{"formula": "fluorite-type PtGa2", "sg": "Fm-3m", "case": "uniaxial [001] strain of +2%", "xc": "GGA-PBEsol", "min. optical phonon freq. at Γ (imag. as negative) [1/cm]": 163.9, "phonon-limited basal-plane resistivity at room temperature [μΩ-cm]": 11.68, "e-ph resistivity at room temperature (I ∥ c) [μΩ-cm]": 10.63, "electron-phonon coupling strength λ": 0.674, "average distance an electron travels between collisions at room temperature [nm]": 7.633, "expt.": "unstrained PtGa2 (Fm-3m): resistivity = 19.05 μΩ cm (single crystal, 293 K, four-probe)"}
{"formula": "F6 Ga1 V1", "sg": "R-3", "case": "constrained to the NiGaF6 lattice", "xc": "CHGNet 0.3.0 (machine-learned potential)", "min. optical phonon freq. at Γ (imag. as negative) [1/cm]": 115.9}
{"formula": "Au1 Ni7", "sg": "Fm-3m", "xc": "PET-OMat-S (machine-learned potential)", "min. optical phonon freq. at Γ (imag. as negative) [1/cm]": 98.91}
{"formula": "ordered YSb0.2P0.8", "sg": "Immm", "xc": "SevenNet-l3i5 (machine-learned potential)", "min. optical phonon freq. at Γ (imag. as negative) [1/cm]": 63.60}